Simulation summary

Calculations on the scandium indium aluminum nitride Sc₄InAl₂N₇ [R3̄m, #166] with SevenNet-0+D3(BJ) (machine-learned potential) yield a volume of 10 Å³ per atom.
With MACE-MPA-0 (machine-learned potential), we obtain for MoB [I41/amd] a volume of 10 Å³ per atom. In the lab, it shows a volume of 10.23 Å³/atom (diffraction).
With PET-MAD-S 1.6 (machine-learned potential), we obtain for Ba2PtNiS6 [Fm-3m] (at 1 GPa) a volume of 21 Å³ per atom.
With DFT (LDA), we obtain for Heusler MnFe₂Si a volume of 10 Å³ per atom. Measurements on MnFe2Si (Fm-3m) find a volume of 10.92 Å³/atom (diffraction).
With SCAN, we obtain for MgTlO₆Cl [P312, #149] a volume of 11 Å³ per atom.
With DFT-r2SCAN, we obtain for CsMg₃ZnPAs₂ [Pmm2, #25] a volume of 25 Å³ per atom.
Calculations on CuInSbS₄ [Imma, #74] with DFT-r2SCAN yield a volume of 21 Å³ per atom.
Calculations on Sn₅SSe₃Te [I4mm, #107] (-2% [001] uniaxial strain) with DFT-HSE06 yield a volume of 28 Å³ per atom.